Sn3S5Se (space group P3m1), +1.5% biaxial strain in the (0001) plane by PBE+D3(BJ) => energy relative to the unstrained cell 4.278 meV/atom, mean in-plane stress, positive in tension 1.979 GPa
NbTaC2 (space group P4/mmm) by GGA-PBE => volume 11.2 Å³/atom
Fe4Co3Ni (space group Cmmm) by r²SCAN => calculated band gap 0.00 eV
NaNbS2 (space group P63/mmc), -1.2% biaxial strain in the (10-10) plane by PET-MAD-S 1.6 (machine-learned potential) (remark: without LO-TO splitting) => highest zone-center phonon frequency 412 cm-1
HfWO4 (space group Pc), +0.5% biaxial strain in the (001) plane by GGA-PBE => lattice constant a 5.086 Å, lattice constant b 5.095 Å, lattice constant c 5.307 Å, density 10.54 g/cm³, mean distance to the nearest neighbour 2.062 Å, shortest distance from W to its first shell of neighbours 1.994 Å
NbW2PdSi5 (space group Cm) by PET-OMat-S (machine-learned potential) => lowest optical phonon at the zone centre (negative if imaginary) 74.54 cm⁻¹
wurtzite lithium chloride by GGA-PBE (remark: without LO-TO splitting) => highest zone-center phonon frequency 366 cm-1; vs experiment: LiCl (Fm-3m): highest zone-centre phonon = 201 cm⁻¹ (film, far-infrared transmission)
zinc-blende cadmium telluride (space group F-43m) by RPBE => shear modulus (Hill average) 10.93 GPa, Young's modulus (Hill average) 29.06 GPa, elastic constant C44 15.41 GPa, transverse speed of sound in a polycrystal 1.454 km/s, elastic Debye temperature 143.7 K; vs experiment: shear modulus = 14.2 GPa, Young's modulus = 37 GPa (zincblende), C44 = 20 GPa (single crystal), transverse speed of sound = 1.7 km/s (zincblende, 300 K), Debye temperature = 160 K (cubic)
Ti3Pt2NiGe3 (space group I-4m2) by r²SCAN => volume 16.7 Å³/atom
LiInO2 (space group I41/amd), -3.6% biaxial strain in the (001) plane by GGA-PBEsol => volume 11.0 Å³/atom
sodium antimonate (space group R3c) by GGA-PBE => volume 12.0 Å³/atom; vs experiment: NaSbO3 (R-3): volume = 12.92 Å³/atom (diffraction)
BAl5N5P (space group P3m1), +0.8% uniaxial strain along [0001] by DFT-LDA => volume 10.6 Å³/atom
PbSi4C5 (space group R3m) by GGA-PBE => mean electron effective mass 0.37 m_e
fcc hafnium by MACE-MPA-0 (machine-learned potential) => bulk modulus 110 GPa; vs experiment: Hf (hcp, P63/mmc): bulk modulus = 109 GPa (polycrystal, 298 K)
CdHgZn2S4 (space group P3m1) by GGA-PBE (remark: doubtful: it includes the strain energy of another functional's geometry) => formation energy -0.54 eV/atom
KRbAu2O4 (space group Amm2), -3% biaxial strain in the (001) plane, other dimensions held by PBE+rVV10L => calculated smallest direct gap 2.005 eV
TaW (space group Cmmm) by GGA-PBEsol => lowest optical phonon at the zone centre (negative if imaginary) 141.4 cm⁻¹
Bi2RuAlO6 (space group Fm-3m), at 6 GPa by GGA-PBE (remark: doubtful) => largest spin moment on one atom 0.200 μB
aurivilliusite (Hg2OI), +0.8% uniaxial strain along [100] by DFT-LDA => calculated band gap 0.78 eV
In4As3N (space group P-43m) by GGA-PBE => formation energy -0.03 eV/atom
TiMoTe4 (space group P-6m2), +3% shear strain between [11-20] and [0001] by rev-vdW-DF2 => density of states within about 0.2 eV of the Fermi level 0.324 states/eV per atom
lead(II) oxide, two-dimensional structure by GGA-PBEsol => lattice constant a 4.716 Å, lattice constant b 5.541 Å, mean distance to the nearest neighbour 2.229 Å, height between the outermost atoms 2.712 Å, shortest distance from Pb to its first shell of neighbours 2.229 Å, longest distance from Pb to its first shell of neighbours 2.462 Å
NaLuS2 (space group R-3m) by r²SCAN => lattice constant a 3.888 Å, lattice constant c 19.78 Å, density 5.042 g/cm³, mean distance to the nearest neighbour 2.740 Å, shortest distance from Na to its first shell of neighbours 2.884 Å, longest distance from Na to its first shell of neighbours 2.884 Å; vs experiment: a = 3.891 Å (X-ray diffraction)
HfNbTiN3 (space group Imm2) by PET-OMat-S (machine-learned potential) (remark: without LO-TO splitting) => highest zone-center phonon frequency 589 cm-1
SrPbHf2O6 (space group Fm-3m), on the lattice of SrCaHf2O6 by PBE0 => calculated smallest direct gap 5.364 eV
Fe3CoPdNi (space group P4mm) by GGA-PBEsol => volume 11.7 Å³/atom
A-type lutetium oxide (space group P-3m1) by rSCAN => calculated band gap 4.57 eV; vs experiment: Lu2O3 (cubic, Ia-3): band gap = 5.8 eV
3R-molybdenum diselenide (space group R3m), -3% biaxial strain in the (0001) plane by DFT-LDA (remark: without LO-TO splitting) => highest zone-center phonon frequency 360 cm-1; vs experiment: MoSe2 (monolayer, P63/mmc): highest zone-centre phonon = 355.1 cm⁻¹ (monolayer, 4 K, near-resonant Raman)
PbZnSe2 (space group R-3m), -3.6% biaxial strain in the (0001) plane by GGA-PBEsol (remark: doubtful) => density of states within about 0.2 eV of the Fermi level 0.083 states/eV per atom
Fe2PtNi (space group Pmmm), +3% biaxial strain in the (001) plane by GGA-PBEsol => calculated band gap 0.00 eV
tetragonal zirconia, +1.5% uniaxial strain along [001] by GGA-PBEsol => lattice constant a 3.581 Å, lattice constant c 5.254 Å, density 6.074 g/cm³, mean distance to the nearest neighbour 2.071 Å, shortest distance from O to its first shell of neighbours 2.071 Å, longest distance from O to its first shell of neighbours 2.071 Å; vs experiment: unstrained ZrO2 (tetragonal, P42/nmc): a = 5.11 Å (face-centred fluorite-type cell), density = 6.13 g/cm³
TiCo2Al2 (space group I4mm), +1% uniaxial strain along [100] by GGA-PBEsol => density of states within about 0.2 eV of the Fermi level 0.741 states/eV per atom, energy relative to the unstrained cell 0.693 meV/atom, uniaxial stress, positive in tension 1.753 GPa